Calculated properties

CrTi2HfN4 (space group Cmmm, No. 65), -1% uniaxial strain along [010] by DFT (PBEsol) → computed electronic band gap 0.00 eV
carbon disulfide (space group Pa-3, No. 205), at 2 GPa by rVV10 → computed electronic band gap 2.63 eV
beryllium selenide (space group P63/mmc, No. 194), at 4 GPa by DFT (r2SCAN) → computed electronic band gap 0.72 eV [lab value: BeSe (F-43m) at ambient pressure: band gap = 4.2 eV]
Mn3NP (space group Cmcm, No. 63), spins ferromagnetic by r2SCAN+rVV10 → computed electronic band gap 0.00 eV
Li2SiSO6 (space group R3) by hybrid DFT (HSE06) → computed electronic band gap 7.19 eV
YLuCl2Br4 (space group C2, No. 5), +0.75% biaxial strain in the (001) plane by r2SCAN+D3(BJ) → computed electronic band gap 4.44 eV
1T-NbSe2 (space group P-3m1), -2.4% uniaxial strain along [11-20] by HSE06+D3(BJ) → computed electronic band gap 0.00 eV [lab value: unstrained NbSe2 (trigonal prismatic polymorph): band gap = 0 eV (a metal, no gap)]
TaCoNi2 (space group P4/mmm, No. 123) by DFT (PBEsol) → computed electronic band gap 0.00 eV
ε-indium monoselenide (space group P-6m2, No. 187) by rVV10 → computed electronic band gap 0.00 eV [lab value: band gap = 1.31 eV (4 K, near-band-edge photoluminescence peak)]
tungsten trisulfide (space group P-1, No. 2) by rVV10 → computed electronic band gap 0.00 eV
BaMg2LaFe (space group P4/mmm, No. 123) by DFT-LDA → computed electronic band gap 0.00 eV
Ta2Re4Mo (space group C2/m) by hybrid DFT (HSE06) → computed electronic band gap 0.00 eV